In experiments on Rb2WCl6 (Fm-3m) at ambient pressure, the volume is 27.42 Å³/atom (293 K, diffraction). According to MACE-MPA-0 (machine-learned potential), Rb2WCl6 (Fm-3m) (at 1.5 GPa) has a V/N of 27.6 Å3/atom.
At the DFT (PBE) level, WVTi2Si8 (C222) (under biaxial strain of -1% in the (001) plane) shows a density of states within about 0.4 eV of the Fermi energy of 0.365 states/eV per atom, a strain energy of 3.696 meV/atom and a mean in-plane stress σ_∥ (positive = tensile) of -4.208 GPa.
As measured, SnCu (P63/mmc) has a volume of 19.33 Å³/atom (diffraction). According to RPBE, SnCu (P6/mmm) has a V/N of 20.6 Å3/atom.
At the WC level, GaIn3 (Cmmm) shows a V/N of 24.2 Å3/atom.
According to DFT (PBE), InSc2N3 (Immm) (-1% strain applied along the [010] axis) (remark: doubtful) has a reciprocal of the direction-averaged inverse hole effective mass of 0.487 m_e.
At the r2SCAN meta-GGA level, Hf5Sr (P2/m) (+0.75% strain applied along the [010] axis) shows a maximum first-shell bond length around strontium of 3.625 angstrom and a mean strain normal to the load axis of -0.153 %.
At the DFT (PBEsol) level, AgLi2Sb (Fm-3m) shows a density of states within about 0.2 eV of the Fermi energy of 0.301 states/eV per atom, a mean magnitude of the group velocity on the Fermi surface of 6.307 10⁵ m/s, an elastic stiffness c11 of 50.76 GPa, an elastic stiffness c12 of 52.06 GPa and an elastic stiffness c44 of 47.69 GPa.
According to MACE-MPA-0 (machine-learned potential), PbLi2Sb2O7 (I4/mmm) has a V/N of 12.4 Å3/atom.
According to PET-OMAD-S+D3(BJ) (machine-learned potential), 3R-indium monoselenide has a V/N of 27.3 Å3/atom.
As measured, Li3Bi (Fm-3m) has a formation enthalpy of -0.581 eV/atom (BiF3 type (D0_3), 298 K). At the PBE+D3(BJ) level, cubic lithium bismuthide shows a ΔH_f of -0.59 eV per atom.
At the WC level, a 2D slab of BiSbTe3 shows a calculated band gap of 0.77 eV.
At the DFT (PBEsol) level, aluminum nitride (+1.5% strain applied along the [11-20] axis) shows a strain energy of 2.216 meV/atom and a stress along the uniaxial loading direction (positive for tension) of 4.576 GPa.
According to LDA (VWN), TiNbCSi (P4/mmm) has a density of states within about 0.2 eV of the Fermi energy of 0.451 states/eV per atom and a mean magnitude of the group velocity on the Fermi surface of 4.742 10⁵ m/s.
At the MACE-MPA-0 (machine-learned potential) level, InCu2LuO4 (P-3m1) shows a V/N of 14.6 Å3/atom.
According to MACE-MPA-0+D3(BJ) (machine-learned potential), Sn4S5Se3 (Pm) (Pm-ordered, unlike-pair fraction 54%) has a ΔH_f of -0.50 eV per atom.
At the revPBE level, Hg3STe2 (P-3m1) shows a density of states within about 0.2 eV of the Fermi energy of 0.471 states/eV per atom.
At the DFT-LDA level, Nb6AlP (Pm-3) shows a ΔH_f of -0.35 eV per atom.
At the PET-OMat-S (machine-learned potential) level, VAuTe2 (P-3m1) (remark: not the ground state) shows an elastic stiffness c11 of 104.2 GPa, an elastic stiffness c12 of 68.64 GPa, an elastic stiffness c13 of 53.20 GPa, an elastic stiffness c33 of 101.5 GPa, an elastic stiffness c44 of -0.43 GPa and a highest zone-center phonon frequency of the computed cell of 178.9 cm-1.
Experiment gives Ag2CO3 (P21/m) at ambient pressure a volume of 12.57 Å³/atom (diffraction). According to PET-OMat-S (machine-learned potential), Ag2CO3 (C2/m) (at 2.5 GPa) has a V/N of 13.0 Å3/atom.
According to DFT (PBE), CuLiNa6S4 (C2/m) (remark: without LO-TO splitting) has an ω_max(Γ) of 486 cm-1.
At the DFT (PBEsol) level, Ni2Co2RuSi10 (R3m) shows a density of states within about 0.4 eV of the Fermi energy of 0.267 states/eV per atom.
At the rev-vdW-DF2 level, W2S3Se (Imm2) shows a reciprocal of the direction-averaged inverse hole effective mass of 0.750 m_e.
According to r2SCAN meta-GGA, GeSi2 (P-3m1) (under biaxial strain of +2% in the (0001) plane) has a V/N of 21.7 Å3/atom.
At the MACE-MPA-0 (machine-learned potential) level, Al2NiPt (P2_1) ((010) biaxial strain, ε_∥ = +1.6%, ε_⊥ = 0) shows a strain energy of 8.061 meV/atom and a mean in-plane stress σ_∥ (positive = tensile) of 5.643 GPa.
According to PET-OMat-S (machine-learned potential), V2WNbO8 (P2/m) (+2% strain applied along the [100] axis) (remark: doubtful: it relaxed to a cell whose proportions differ from the given one's by over 8%) has a strain energy of 1.844 meV/atom and a stress along the uniaxial loading direction (positive for tension) of 2.615 GPa.
According to DFT (PBEsol), Sn2GeSiO8 (Pm) (-1.5% biaxial strain in the (001) plane) has a maximum first-shell bond length around oxygen of 2.273 angstrom and a lattice strain perpendicular to the (001) planes of 1.742 %.
According to non-SCC DFTB (tight binding), high tridymite (silica) (under biaxial strain of -2% in the (11-20) plane) has a strain energy of 9.586 meV/atom and a mean in-plane stress σ_∥ (positive = tensile) of -4.675 GPa.
At the PET-OMAD-S (machine-learned potential) level, TiHf3N4 (Pm-3m) (under biaxial strain of +1.5% in the (001) plane) shows a V/N of 11.2 Å3/atom.
According to DFT (PBE), Al6Mn (Cmcm) has a density of states within about 0.4 eV of the Fermi energy of 0.339 states/eV per atom.
At the GFN1-xTB (tight binding) level, a 2D slab of ZrSSe (+1.5% in-plane biaxial strain) shows a reciprocal of the direction-averaged inverse hole effective mass of 0.521 m_e, a strain energy of 3.769 meV/atom and an average in-plane stress σ_2D (+ tensile, − compressive) of 0.921 N/m.
According to GFN1-xTB (tight binding), WS3 (Pm-3m) (-1.2% biaxial strain in the (111) plane) has a V/N of 25.2 Å3/atom.
According to PBE+D3, MgZn5O6 (Cm) has a reciprocal of the direction-averaged inverse hole effective mass of 0.618 m_e.